Simulation summary

Ir₃CoFe₂Ti₆ (#107)
functional: DFT (r2SCAN)
volume: 14.1 Å³ per atom

Co₂SrN₂ (#140)
functional: HSEsol
volume: 14.3 Å³ per atom

HgZn₃Cd₂S₃Se₃ (#8)
functional: DFT (PBEsol)
volume: 23.6 Å³ per atom

Co2PtNi9 (P-3m1)
functional: DFT (PBEsol)
volume: 10.9 Å³ per atom

CuCd₂MgO₄ (#65)
functional: SevenNet-0 (machine-learned potential)
volume: 12.2 Å³ per atom

Ga₄Ir₄Fe₄Ti₂ZrHf (#121)
functional: DFT (PBEsol)
volume: 13.8 Å³ per atom

Bi₂ScSbTe₆ (#6)
functional: HSE06+D3
volume: 33.1 Å³ per atom

ZrTi2Fe2Cu (I4mm)
functional: DFT (PBEsol)
volume: 13.9 Å³ per atom

RhZn2Ga (P21/m)
functional: DFT (r2SCAN)
volume: 14.0 Å³ per atom

Fe₂LaPN (#63)
functional: SevenNet-l3i5 (machine-learned potential)
volume: 13.8 Å³ per atom

IrB (P-6m2)
functional: DFT (PBEsol)
volume: 10.6 Å³ per atom

In₂AuBaSi (#107)
functional: PET-MAD-S 1.6 (machine-learned potential)
volume: 25.2 Å³ per atom

Ni₂TaTiSi₄ (#25)
functional: DFT (PBEsol)
volume: 13.1 Å³ per atom

Y₅Te (#123)
functional: DFT (PBEsol)
volume: 29.4 Å³ per atom

cotunnite PbCl₂ (#62)
functional: DFT (PBEsol)
volume: 26.1 Å³ per atom
measured: volume = 25.91 Å³/atom (diffraction)

In3Al4P2As5 (Cm)
functional: N12
volume: 23.7 Å³ per atom